DFT results

PBE run on Si–Si dimer with its dangling bonds capped by Cl (left) and F (right) finished: strain and crowding energy E_strain+crowding = 0.22 eV per dimer, ionisation energy = 5.97 eV
r2SCAN run on 1T-Li2NiO2 finished: V/N = 8.3 Å³/atom; vs experiment: Li2NiO2 (Immm): volume 9.39 Å³/atom (diffraction)
r2SCAN+rVV10 run on NiSbSe (space group P213), (100) surface, no spin finished: surface energy = 0.72 J m-2
HSE06 configuration-coordinate curves, with band edges from PBE+U shifted to HSE06 run on 30 nm film of Al6Ga16In14N36 doped with barium finished: classical barrier for electron capture = 0.119 eV
r2SCAN run on hexagonal Cs2Pt3CdTl4 (space group P6/mmm, #191), (0001) facet finished: surface energy = 0.01 J m-2
Our DFT code (PBE) run on Pt/Ru(0001) at +1.5% strain, 400 °C, 100 Pa finished: minimum site-exchange energy with the second layer = 0.74 eV, activation barrier for the O + H reaction = 0.68 eV, barrier for the reaction of OH with atomic hydrogen = 0.30 eV, log₁₀(t_clean/s) = -5.50
r2SCAN+rVV10 run on monoclinic Cs3ScBr6 (space group P2_1/c, #14) finished: net spin moment = 0.00 μ_B/atom
Our DFT code (r2SCAN) run on MoSe2:Nb ([Nb] = 10^19.3 cm⁻³, growth temperature 1100 °C, anion share 0.75) (remark: an upper limit) finished: log10 of the compensating charge concentration in cm⁻³ = 12
Band-to-band tunnelling model with HSE06 gap and PBE momentum matrix elements run on 9 µm thick 2H-BN layer with a doping concentration of 2 × 10¹⁵ cm⁻³ (remark: an upper limit) finished: common logarithm of the tunnelling current at the onset of breakdown = -20 A/cm²
r2SCAN+rVV10 run on tetragonal CuAlSiSe4 (space group I-4, #82) finished: V/N = 22.2 Å³/atom
r2SCAN+rVV10 run on trigonal Cs2ZnH4 (space group P-3m1, #164) finished: formation energy from the elements = -0.31 eV atom⁻¹
VASP (LDA) run on knock-on displacement of In in GaAs at a strain of +2% finished: displacement energy E_d = 9.82 eV, formation energy of the Frenkel defect = 4.59 eV, return barrier = 0.286 eV, relaxation volume of the defect pair = -1.60 Å^3
HSE06 run on KSbO3 (space group R-3) finished: computed E_g (direct) = 4.81 eV
VASP (PBEsol, Makov-Payne) run on fourfold vacancy beside Ti and Mg in polar HfO2 at Δμ(O) = −4.5 eV finished: trap depth of the first electron = 1.29 eV, correlation energy (U) = 0.527 eV
r2SCAN run on tetragonal HfV2 (space group I4_1/amd, #141), (103) facet finished: vacuum work function = 3.69 eV
r2SCAN run on tetragonal CaPtH4 (space group I4/mcm, #140) finished: calculated density = 6.16 g/cm^3, E_compound − E_competing phases = 90 meV atom⁻¹, cohesive energy E_c = 3.33 eV atom⁻¹
HSE06 run on ThNI (space group P4/nmm) finished: computed E_gap = 3.65 eV
Our DFT code (PBE) run on Ru Σ7(21-30) with Ta finished: solute segregation energy = -1.12 eV per solute, embrittling potency of the solute = -0.391 eV per solute, segregation energy of the least strongly bound solute atom = -1.12 eV, GB excess volume = 0.817 Å
r2SCAN run on beta-As2Te3 (space group R-3m) finished: computed E_g (direct) = 0.50 eV; vs experiment: As2Te3 (alpha, monoclinic, C2/m): band gap 0.46 eV
r2SCAN+rVV10 run on HfTa (space group Cmme), (001) surface finished: vacuum work function = 4.71 eV
HSE06 defect energies with mass action run on WS2, doped with 10^18.7 cm⁻³ Ta, grown at 700 °C with anion share 0.1 (remark: in holes, at the solubility limit) finished: doping limit in cm⁻³ (log10) = 20.19
r2SCAN run on Zr2Cu3Al10 (space group P4/mmm) finished: calculated density = 4.50 g/cm^3, E_compound − E_competing phases = 70 meV atom⁻¹, cohesive energy E_c = 4.25 eV atom⁻¹, total DOS at the Fermi energy = 0.22 per eV per atom
r2SCAN+rVV10 run on orthorhombic ThHf3Sb (space group Cmcm, #63) finished: calculated density = 11.60 g/cm^3, E_compound − E_competing phases = 38 meV atom⁻¹, cohesive energy E_c = 6.25 eV atom⁻¹, total DOS at the Fermi energy = 0.78 per eV per atom
r2SCAN+rVV10 run on orthorhombic Ga4SbAs3 (space group P222_1, #17) finished: formation energy from the elements = -0.36 eV atom⁻¹